Simulation summary

PBE run on Ru2LaP2 [I4/mmm], (101) face, 11.3 Å thick layer finished: computed energy band gap = 0.0 eV [experiment: bulk Ru2LaP2 (I4/mmm): band gap = 0 eV (a metal, no gap)]
r²SCAN+D3(BJ) run on Al2Ru4NbTi [R-3m], neutral ruthenium antisite on the titanium site, relative to the pure elements, supercell of 32 atoms finished: defect formation energy = 2.7 eV